DFT results

C24H24N2O2 (P-1) | r²SCAN+rVV10 | theoretical smallest valence-to-conduction band separation at the same k-point: 3.59 eV
Al2Si2O5(OH)4 (Cc) | DFT-HSE06 | theoretical smallest valence-to-conduction band separation at the same k-point: 7.23 eV | theoretical electronic band gap E_g with SOC included: 7.13 eV
NaCeSiS4 (P2_1/m) | DFT-HSE06 | theoretical smallest valence-to-conduction band separation at the same k-point: 3.54 eV
inverse spinel magnesium ferrite (P4_122) | DFT-HSE06 | theoretical smallest valence-to-conduction band separation at the same k-point: 3.58 eV
HoIrF7 (P2_1) | DFT-HSE06 (remark: 4f levels left out) | theoretical smallest valence-to-conduction band separation at the same k-point: 2.19 eV
CsB3O3F2(OH)2 (P21/c) | DFT-r2SCAN | theoretical smallest valence-to-conduction band separation at the same k-point: 6.84 eV
AgBSe2 (Cm) | DFT-HSE06 | theoretical smallest valence-to-conduction band separation at the same k-point: 1.87 eV | theoretical electronic band gap E_g with SOC included: 1.87 eV
TlBi5S8 (Cm) | r²SCAN+rVV10 | theoretical smallest valence-to-conduction band separation at the same k-point: 1.35 eV | theoretical electronic band gap E_g with SOC included: 0.77 eV
LiMnRuO6 (C2) | DFT-HSE06 | theoretical smallest valence-to-conduction band separation at the same k-point: 1.58 eV
YNbO4 (C2/m) | DFT-HSE06 | theoretical smallest valence-to-conduction band separation at the same k-point: 5.44 eV | theoretical electronic band gap E_g with SOC included: 4.87 eV [expt.: YNbO4 (C2/c): optical gap 4.4 eV (at an unstated temperature, from Tauc plots of transmittance, on a single crystal), optical gap 4.3 eV (luminescence excitation spectrum)]
BaPd2F6 (I4/mmm) | DFT-HSE06 | theoretical smallest valence-to-conduction band separation at the same k-point: 2.61 eV
magnesium hafnate (Cmcm) | DFT-HSE06 | theoretical smallest valence-to-conduction band separation at the same k-point: 4.59 eV | theoretical electronic band gap E_g with SOC included: 4.58 eV | theoretical E_g^dir (with SOC): 4.58 eV
NaCdF3 (R3c) | DFT-HSE06 | theoretical smallest valence-to-conduction band separation at the same k-point: 5.59 eV | theoretical electronic band gap E_g with SOC included: 5.57 eV
SrBi2O4 (I4_1) | DFT-HSE06 | theoretical smallest valence-to-conduction band separation at the same k-point: 3.53 eV | theoretical electronic band gap E_g with SOC included: 3.32 eV | theoretical E_g^dir (with SOC): 3.35 eV
TlBiMn2Cl8 (P-1) | r²SCAN+U+rVV10 | theoretical smallest valence-to-conduction band separation at the same k-point: 3.40 eV | theoretical electronic band gap E_g with SOC included: 2.47 eV
ZnNpF6·3H2O (C2/c) | DFT-HSE06 | theoretical smallest valence-to-conduction band separation at the same k-point: 3.90 eV
Fr2NaTlF6 (Fm-3m) | DFT-r2SCAN | theoretical smallest valence-to-conduction band separation at the same k-point: 4.27 eV | theoretical electronic band gap E_g with SOC included: 3.89 eV | theoretical E_g^dir (with SOC): 3.89 eV
Zn2InTeO6 (C2/c) | DFT-HSE06 | theoretical smallest valence-to-conduction band separation at the same k-point: 1.19 eV
RbTl2ZnCl5 (I4/mcm) | DFT-HSE06 | theoretical smallest valence-to-conduction band separation at the same k-point: 4.12 eV | theoretical electronic band gap E_g with SOC included: 3.86 eV | theoretical E_g^dir (with SOC): 3.86 eV
C16H12N2S (P-1) | r²SCAN+rVV10 | theoretical smallest valence-to-conduction band separation at the same k-point: 3.07 eV
Li2Al(CO3)(PO4) (P2_1/m) | DFT-HSE06 | theoretical smallest valence-to-conduction band separation at the same k-point: 7.79 eV | theoretical electronic band gap E_g with SOC included: 7.74 eV
Cs2PtI4Br2 (I4/mmm) | DFT-HSE06 | theoretical smallest valence-to-conduction band separation at the same k-point: 1.19 eV | theoretical electronic band gap E_g with SOC included: 1.01 eV | theoretical E_g^dir (with SOC): 1.24 eV
Li3CuB3O7 (P-1) | DFT-HSE06 | theoretical smallest valence-to-conduction band separation at the same k-point: 4.54 eV
SrCaTi2O6 (Pmc21) | DFT-HSE06 | theoretical smallest valence-to-conduction band separation at the same k-point: 3.93 eV | theoretical electronic band gap E_g with SOC included: 3.87 eV
C10H16Cl2N4 (C2/c) | DFT-HSE06 | theoretical smallest valence-to-conduction band separation at the same k-point: 5.66 eV | theoretical electronic band gap E_g with SOC included: 5.63 eV
C24H24I2S2Si2 (P-1) | r²SCAN+rVV10 | theoretical smallest valence-to-conduction band separation at the same k-point: 1.44 eV | theoretical electronic band gap E_g with SOC included: 1.26 eV
C4H4N8 (P2_1/c) | DFT-HSE06 | theoretical smallest valence-to-conduction band separation at the same k-point: 4.13 eV | theoretical electronic band gap E_g with SOC included: 3.96 eV
C9H13N3OSSn (P2_1) | DFT-HSE06 | theoretical smallest valence-to-conduction band separation at the same k-point: 3.06 eV | theoretical electronic band gap E_g with SOC included: 3.03 eV | theoretical E_g^dir (with SOC): 3.06 eV
Mg2CoNpO6 (R3) | DFT-HSE06 | theoretical smallest valence-to-conduction band separation at the same k-point: 3.29 eV
RbBe2MoF8 (R-3) | DFT-HSE06 | theoretical smallest valence-to-conduction band separation at the same k-point: 5.36 eV
BaZn2(PO4)2 (P2_1/c) | DFT-HSE06 | theoretical smallest valence-to-conduction band separation at the same k-point: 6.12 eV | theoretical electronic band gap E_g with SOC included: 6.12 eV
SrMn3(BO3)4 (C2) | DFT-HSE06 | theoretical smallest valence-to-conduction band separation at the same k-point: 1.30 eV